Calculations on the Sc-Ti-Ta-Ga compound ScTi$_{4}$TaGa$_{8}$ (C2/m, no. 12) with PET-MAD-S 1.6 (machine-learned potential) yield a volume of 16 Å³ per atom.
Calculations on orthorhombic lanthanum lutetium oxide with PBEsol yield a longest distance from La to its first shell of neighbours of 3.029 Å.
With PET-OMat-S (machine-learned potential), we obtain for the cesium barium antimonide CsBaSb$_{4}$ (Pm, no. 6) an energy of formation of -0.5 eV per atom.
Calculations on tin (I4/mmm, no. 139) with GFN1-xTB (tight binding) yield a bulk modulus of 52 GPa. In the lab, Sn (β, I41/amd) shows a bulk modulus of 58.2 GPa (293 K).
Calculations on 4H-silicon carbide (-1.2% equibiaxial strain in (0001)) with PBE (remark: without LO-TO splitting) yield a top optical phonon of 906 cm⁻¹. Experimentally, unstrained SiC (3-layer polytype, F-43m) has a highest zone-centre phonon of 795 cm⁻¹ (Raman).
Calculations on ordered WS$_{1.5}$Te$_{0.5}$ (Pmc2$_{1}$, no. 26) (ε_[100] = -1.2%, uniaxial) with PBE+D3(BJ) (remark: doubtful) yield a mean electron mass of 0.57 electron masses.
With rev-vdW-DF2, we obtain for TaMoS$_{2}$Se$_{2}$ (P$\bar{6}$m2, no. 187) a volume of 20 Å³ per atom.
With non-SCC DFTB (tight binding), we obtain for Si$_{5}$C$_{3}$ (P$\bar{4}$3m, no. 215) (remark: without LO-TO splitting) a top optical phonon of 739 cm⁻¹.
Calculations on a 2D sheet of cupric oxide with PBEsol (remark: doubtful; without LO-TO splitting) yield a top optical phonon of 535 cm⁻¹.
With PBEsol, we obtain for KH (Fm-3m) an energy of formation of -0.2 eV per atom. Measurements on KH (Fm-3m) find a formation enthalpy of -57.7 kJ/mol (powder, tabulated standard enthalpy of formation).
Calculations on GeSc$_{2}$SeTe$_{3}$ (Imm2, no. 44) (ε_[010] = -1.6%, uniaxial) with PBE (remark: doubtful: the gap is so narrow that the bands may be crossed or inverted) yield a calculated smallest direct gap of 0.217 eV.
With GFN1-xTB (tight binding), we obtain for the gallium aluminum phosphide Ga$_{5}$AlP$_{6}$ (P3m1, no. 156) a volume of 22 Å³ per atom.